{"formula": "LaAuAgGe2", "sg": "I-4m2, no. 119", "xc": "r2SCAN", "lattice constant a [Å]": 4.397, "lattice constant c [Å]": 10.79}
{"formula": "Cd2Hg3Se3Te2", "sg": "Cm, no. 8", "case": "P_Se defect (site 3 of 3), 1 in every 9 substituted", "xc": "r2SCAN", "lattice constant a [Å]": 7.728, "lattice constant b [Å]": 4.466, "lattice constant c [Å]": 18.35, "mean distance from the doped site to its 4 nearest neighbours [Å]": 2.482, "change in volume per atom [%]": -1.197}
{"formula": "Rb3WO3F3", "sg": "R3, no. 146", "case": "S_O defect, 1 in every 9 substituted", "xc": "PBEsol", "lattice constant a [Å]": 6.548, "lattice constant c [Å]": 16.04, "mean distance from the doped site to its nearest neighbour [Å]": 2.261, "change in volume per atom [%]": 3.357}
{"formula": "Cu2GeS3", "sg": "Imm2, no. 44", "case": "Sn_S defect (next to 2 Cu and 2 Ge), 1 in every 15 substituted", "xc": "r2SCAN", "lattice constant a [Å]": 3.795, "lattice constant b [Å]": 11.10, "lattice constant c [Å]": 5.350, "mean distance from the doped site to its 4 nearest neighbours [Å]": 2.621, "change in volume per atom [%]": 2.611}
{"formula": "CaMg8", "sg": "I4/mmm", "case": "Cd substituting for Mg (next to 1 Ca and 11 Mg), 1 in 24", "xc": "r2SCAN", "lattice constant a [Å]": 9.652, "lattice constant c [Å]": 4.685, "mean distance from the doped site to its 12 nearest neighbours [Å]": 3.201, "change in volume per atom [%]": -0.708}
{"formula": "RuNiGe4", "sg": "Fmmm, no. 69", "xc": "r2SCAN", "lattice constant a [Å]": 8.289, "lattice constant b [Å]": 8.289, "lattice constant c [Å]": 10.49}
{"formula": "Cs2Te3", "sg": "Cmc21, no. 36", "xc": "r2SCAN", "lattice constant a [Å]": 8.709, "lattice constant b [Å]": 12.35, "lattice constant c [Å]": 8.755, "density [g/cm³]": 4.577, "mean distance to the nearest neighbour [Å]": 3.222, "mean distance from Te to its nearest neighbour [Å]": 2.797}
{"formula": "SrMn2Si2", "sg": "Fmmm, no. 69", "xc": "r2SCAN", "lattice constant a [Å]": 6.042, "lattice constant b [Å]": 6.047, "lattice constant c [Å]": 10.74, "density [g/cm³]": 4.296, "mean distance to the nearest neighbour [Å]": 2.697, "mean distance from Si to its 4 nearest neighbours [Å]": 2.550}
{"formula": "Cs2SeS2", "sg": "Cmc21, no. 36", "case": "O_S defect, 1 in every 12 substituted", "xc": "HSE06", "lattice constant a [Å]": 7.813, "lattice constant b [Å]": 11.08, "lattice constant c [Å]": 8.365, "mean distance from the doped site to its nearest neighbour [Å]": 1.754, "change in volume per atom [%]": -1.359}
{"formula": "FeSi2", "sg": "Cmce, no. 64", "xc": "r2SCAN", "lattice constant a [Å]": 9.819, "lattice constant b [Å]": 7.703, "lattice constant c [Å]": 7.754, "observed": "a = 9.877, b = 7.814, c = 7.83 Å (beta, orthorhombic, Cmce setting, powder XRD, on the paper's own axes)"}
{"formula": "BaCu2O2", "sg": "I41/amd, no. 141", "xc": "r2SCAN", "lattice constant a [Å]": 5.726, "density [g/cm³]": 5.970, "mean distance to the nearest neighbour [Å]": 1.992, "mean distance from Cu to its 2 nearest neighbours [Å]": 1.834, "observed": "a = 5.722, c = 10.064 Å (diffraction)"}
{"formula": "delafossite YCuO2", "sg": "R-3m, no. 166", "xc": "r2SCAN", "lattice constant a [Å]": 3.533, "lattice constant c [Å]": 17.00, "observed": "a = 3.533, c = 17.136 Å (delafossite)"}
{"formula": "HfPt2S3Se3", "sg": "P3m1", "case": "P substituting for S (site 1 of 3), 1 in 12", "xc": "r2SCAN+D3(BJ)", "lattice constant a [Å]": 3.652, "lattice constant c [Å]": 16.10, "mean distance from the doped site to its 3 nearest neighbours [Å]": 2.385, "change in volume per atom [%]": -1.515}
{"formula": "LaRhSiN", "sg": "P4/nmm, no. 129", "xc": "r2SCAN", "lattice constant a [Å]": 3.992, "lattice constant c [Å]": 8.248, "density [g/cm³]": 7.172, "mean distance to the nearest neighbour [Å]": 2.075, "shortest distance between two atoms [Å]": 1.757}
{"formula": "Sr2Rh4InAs3", "sg": "C222", "case": "Pt substituting for Rh (site 2 of 3), 1 in 12", "xc": "r2SCAN", "lattice constant a [Å]": 6.040, "lattice constant b [Å]": 6.085, "lattice constant c [Å]": 10.56, "mean distance from the doped site to its 4 nearest neighbours [Å]": 2.579, "change in volume per atom [%]": 0.578}
{"formula": "Mg2ZnS2Se", "sg": "Cmc21", "xc": "HSE06", "lattice constant a [Å]": 12.03, "lattice constant b [Å]": 6.987, "lattice constant c [Å]": 6.541, "density [g/cm³]": 3.107, "mean distance to the nearest neighbour [Å]": 2.409, "shortest distance between two atoms [Å]": 2.360}
{"formula": "Zr4NiSn", "sg": "P4/mcc, no. 124", "xc": "r2SCAN", "lattice constant a [Å]": 6.701, "lattice constant c [Å]": 5.577}
{"formula": "Sr4Cr3O10", "sg": "I4/mmm", "case": "N substituting for O (site 2 of 4), 10% N", "xc": "r2SCAN", "remark": "not the ground state", "lattice constant a [Å]": 3.839, "lattice constant c [Å]": 27.68, "mean distance from the doped site to its 2 nearest neighbours [Å]": 1.831, "change in volume per atom [%]": 1.286}
{"formula": "NbWMn4", "sg": "F-43m, no. 216", "case": "Zr_W defect, 1 in every 4 substituted", "xc": "PBEsol", "lattice constant a [Å]": 6.709, "mean distance from the doped site to its 16 nearest neighbours [Å]": 2.857, "change in volume per atom [%]": 1.797}
{"formula": "LaRhSi2", "sg": "C2/c, no. 15", "case": "Y_La defect, 1 in every 8 substituted", "xc": "r2SCAN", "lattice constant a [Å]": 4.320, "lattice constant b [Å]": 16.91, "lattice constant c [Å]": 4.190, "mean distance from the doped site to its 15 nearest neighbours [Å]": 3.233, "change in volume per atom [%]": -1.071}
{"formula": "CaMgSc4O8", "sg": "R3m, no. 160", "case": "Ba_Ca defect, 1 in every 4 substituted", "xc": "r2SCAN", "lattice constant a [Å]": 6.285, "lattice constant c [Å]": 15.79, "mean distance from the doped site to its 6 nearest neighbours [Å]": 2.495, "change in volume per atom [%]": 2.324}
{"formula": "Na3Sn2F6Cl", "sg": "R-3c, no. 167", "xc": "r2SCAN", "lattice constant a [Å]": 5.725, "lattice constant c [Å]": 42.96, "observed": "a = 5.741, c = 43.503 Å (296 K, X-ray diffraction)"}
{"formula": "cubic double perovskite Sr2AlNbO6", "case": "Na_Al defect, 1 in every 4 substituted", "xc": "r2SCAN", "lattice constant a [Å]": 7.902, "mean distance from the doped site to its 6 nearest neighbours [Å]": 2.168, "change in volume per atom [%]": 4.475}
{"formula": "Ti5AuIn4", "sg": "P4/mmm", "xc": "r2SCAN", "lattice constant a [Å]": 2.968, "lattice constant c [Å]": 20.96, "density [g/cm³]": 8.054, "mean distance to the nearest neighbour [Å]": 2.930, "shortest distance between two atoms [Å]": 2.843}